Simulation summary

cubic Zr₃N₄ / HSE06+D3 / calculated lowest direct bandgap: 1.60 eV; vs experimental value: band gap = 1.6 eV (cubic Th3P4 type, direct; spectroscopy combined with theory, soft X-ray spectroscopy)
xenotime-type LuPO₄, using the r²SCAN-relaxed structure / AFQMC (remark: in a supercell of 12 atoms, carried to the infinite crystal by the RPA) / volume per atom: 11.6 A^3/atom; vs experimental value: volume = 11.40 Å³/atom (diffraction)
T′-phase Nd₂CuO₄ / DFT-PBE / volume per atom: 14.0 A^3/atom; vs experimental value: volume = 13.57 Å³/atom (293 K, diffraction)
brunogeierite (Fe₂GeO₄) / PBE0 / calculated band-gap energy: 2.91 eV; vs experimental value: optical gap = 2.3 eV (spinel, single crystal, approximate, optical absorption edge)
orthorhombic YF₃ / SCAN / calculated band-gap energy: 8.71 eV
A15 V₃Ir in Pm-3n / revPBE+D3 / volume per atom: 13.0 A^3/atom; vs experimental value: volume = 13.70 Å³/atom (diffraction)
YbAl₂ in Fd-3m / r²SCAN+D4 / volume per atom: 19.8 A^3/atom
LaOBr in P4/nmm, using the r²SCAN-relaxed structure / r²SCAN0 / calculated lowest direct bandgap: 6.37 eV; vs experimental value: band gap = 5.35 eV (powder, diffuse reflectance)
Cs₂MgSn₃Se₈ in P2₁2₁2₁, at the r2SCAN+rVV10 geometry / HLE17 / calculated lowest direct bandgap: 1.63 eV; vs experimental value: band gap = 1.92 eV (orthorhombic)
Co₂SiO₄ in Pnma / r²SCANh / C33: 315 GPa / C44: 69.5 GPa / C66: 55.3 GPa
NbFeSb in F-43m / PBE+U / spin magnetic moment of Nb: 0.00 μB / spin magnetic moment of Fe: 0.00 μB
ilmenite-type MnTiO₃ / r²SCAN+U, with HSE06's ε∞ (remark: the highest polar mode's) / zone-center TO phonon frequency: 678 cm^-1